- BaCd2PtSi (I4mm): DFT-PBEsol compression modulus 70 GPa
- WNi2Pt2 (C2/m): BEEF-vdW volume per atom 13.9 Å3/atom
- BaSrZn2Si2 (P-3m1): DFT-HSE06 elastic constant C44 35.41 GPa, Poisson's ratio from the Hill-averaged bulk and shear moduli 0.182, polycrystalline longitudinal elastic wave velocity v_l 4.795 km/s, polycrystalline transverse sound velocity 2.990 km/s, Debye temperature derived from elastic moduli 332.9 K
- CuCrO2 (Cmcm), +3% uniaxial strain along [100]: DFT-PBEsol cell parameter a 3.047 angstrom, unit cell dimension b 4.899 angstrom, unit cell dimension c 11.41 angstrom, volumetric mass density 5.755 g/cm3, mean distance to the closest neighbouring atom 1.865 angstrom, shortest Cu–neighbor distance in the first coordination shell 1.831 angstrom
- lanthanum fluorosulfide (P4/nmm): DFT (LDA) volume per atom 18.0 Å3/atom; vs observed: volume = 19.09 Å³/atom (diffraction)
- LaAu4 (I4/mmm): vdW-DF-C09 E_form -0.51 eV/atom
- silver gallium telluride (I-42d), -0.75% [110] uniaxial strain: DFT-PBEsol volume per atom 29.8 Å3/atom; vs observed: unstrained AgGaTe2 (I-42d): volume = 29.51 Å³/atom (diffraction)
- Mg2YPt2 (I4/mmm): MS0 E_form -0.90 eV/atom
- Al2CS (P-4m2): PET-OMat-S (machine-learned potential) min. optical phonon freq. at Γ (imag. as negative) 218.2 cm^-1
- RbAg3Te2 (P-3m1), +0.8% biaxial strain in the (0001) plane: MACE-MPA-0 (machine-learned potential) (remark: doubtful: it relaxed to a cell whose proportions differ from the given one's by over 8%) strain energy per atom 0.301 meV/atom, average in-plane stress (tensile positive) 0.156 GPa
- MnP-type tungsten phosphide (Pnma), -2% [100] uniaxial strain: MACE-MPA-0 (machine-learned potential) volume per atom 14.5 Å3/atom; vs observed: unstrained WP (Pnma): volume = 14.39 Å³/atom (diffraction)
- half-Heusler CuMgSb: DFT-PBEsol (remark: doubtful) density of states within about 0.4 eV of the Fermi energy 0.134 states/eV per atom